With the RPA on the spins' coupling (on r²SCAN+U's orbitals), we obtain for triclinic Fe2(SO4)2(OH)2·7H2O (space group P1, #1) an energy of antiparallel relative to parallel spins in the random phase approximation of -43 meV per magnetic atom and a superexchange interaction via one bridging anion in the random-phase approximation of -21.3 meV. Calculations on triclinic CrHfO5 (space group P-1, #2) with r²SCAN+rVV10 yield an E_f of -2.6 eV per atom. With r²SCAN+rVV10, we obtain for Cu5SeS4 (space group C2/m) an E_f of -0.3 eV per atom. With HSE06 hybrid DFT, we obtain for orthorhombic MgAlVO4 (space group Cmcm, #63) a theoretical Eg of 3.4 eV. With r2SCAN meta-GGA, we obtain for hexagonal Sc2Be5C4 (space group P6_3/mmc, #194) a mass per unit volume of 3.15 g/cm³, an energy relative to the most stable decomposition products of 6 meV atom⁻¹ and an E_coh of 5.67 eV per atom. Calculations on tetragonal Hg3BeSe4 (space group I-42m, #121) with r²SCAN+rVV10 yield a G of 19 GPa and a Young's modulus E of 51 GPa. Calculations on rhombohedral La2S3 (lanthanum(III) sulfide) (space group R-3c, #167) with r²SCAN+rVV10 yield an atomic volume of 29 Å³ per atom. When La2S3 (Pnma) is measured, the volume is 25.78 Å³/atom (diffraction). With r2SCAN meta-GGA, we obtain for orthorhombic Ca4Fe5VO14 (space group Pma2, #28) an E_f of -2.3 eV per atom. With r2SCAN meta-GGA, we obtain for tetragonal Mn5FeIr2 (space group P4/mmm, #123) a G of 92 GPa and a Young's modulus E of 231 GPa. Calculations on ZrMn2Ir3 (space group P-3m1) with r2SCAN meta-GGA yield a B0 of 193 GPa. With r²SCANh, we obtain for orthorhombic Ba2ZnSb2 (space group Ibam, #72) an E_f of -1.1 eV per atom. Calculations on monoclinic Fe5Co2Al7 (space group P2/m, #10) with r2SCAN meta-GGA yield an E_f of -0.3 eV per atom.